crystal & symmetry & method & V/N [Å^3/atom] & measured \\
\hline
Rb2MnF6 & Fm-3m & r2SCAN+U & 16.9 & volume 16.64 Å³/atom (diffraction) \\
K4Na2O3 & C2/m & HSE06 & 20.0 & - \\
La2Ru3Si3 & P4/nmm, #129 & r²SCAN & 19.2 & - \\
Cr2LuSi2 & I4/mmm, #139 & r²SCAN & 16.2 & - \\